formula	symmetry	theory	result	experimental value
Tl2HfS3	P21/m	r2SCAN meta-GGA	density ρ 7.29 g/cm³; energy above the lowest-energy combination of other phases -12 meV atom⁻¹; atomisation energy per atom 4.41 eV atom⁻¹	-
B3 silver monobromide	-	r2SCAN+rVV10	average volume per atom 29.7 A^3/atom	AgBr (Fm-3m): volume = 24.04 Å³/atom (diffraction)
tetragonal Ni8ThSi4B	I4/mcm	r2SCAN meta-GGA	net spin moment 0.00 μB/atom	-
monoclinic CsKTa2Se6 (cesium potassium tantalum selenide)	Cm	r2SCAN+rVV10	formation energy from the elements -1.13 eV atom⁻¹	-
cubic NiV2S4 (nickel vanadium sulfide)	Fd-3m	r2SCAN meta-GGA	density ρ 4.11 g/cm³; energy above the lowest-energy combination of other phases 35 meV atom⁻¹; atomisation energy per atom 4.68 eV atom⁻¹; electronic DOS g(EF) 0.80 per eV per atom	-
monoclinic Cu2K2TeO6	C2/m	r2SCAN meta-GGA	maximum on-site magnetic moment 0.65 Bohr magnetons; saturation magnetization 0.00 T; energy gain of the FM state over the most stable alternative spin configuration -15 meV per magnetic atom	-
type-d potassium trifluorocuprate(II)	-	r2SCAN meta-GGA	formation energy from the elements -2.39 eV atom⁻¹	-
tetragonal Tl2TeCl4	P4/mmm	r2SCAN+rVV10	average volume per atom 31.5 A^3/atom	-